r2SCAN predicts that fluorite calcium fluoride (+1% isotropic strain within the (111) plane) has a volume of 13.5 Å3/atom. When unstrained CaF2 (Fm-3m) is measured, the volume is 13.58 Å³/atom (diffraction).
revPBE predicts that CoFe in P-6m2 has a DOS within ~0.2 eV of E<sub>F</sub> of 1.703 states/eV per atom and a ⟨v<sub>F</sub>⟩ of 2.585 10⁵ m/s.
LDA gives InAl<sub>2</sub>P<sub>2</sub>As in Imm2 a formation energy of -0.44 eV per atom.
PBE+D3(BJ) predicts that ZrSeTe in P-6m2 has a DOS within ~0.2 eV of E<sub>F</sub> of 0.423 states/eV per atom.
rVV10 gives ordered GaTe<sub>0.5</sub>Se<sub>0.5</sub> in P-6m2 (at 2 GPa) a volume of 26.9 Å3/atom.
PBE predicts that Au4InSb in F-43m has a volume of 21.1 Å3/atom.
PBE predicts that B2 MgAg has a formation energy of -0.25 eV per atom. When it is measured, the formation enthalpy is -37.6 kJ/mol (B2).
PBEsol predicts that Sc<sub>2</sub>Ti<sub>2</sub>O<sub>7</sub> in C2/m (uniaxial strain ε = +1.5% along [100]) has a strain energy per atom of 1.540 meV/atom and a σ (uniaxial, tension positive) of 2.584 GPa.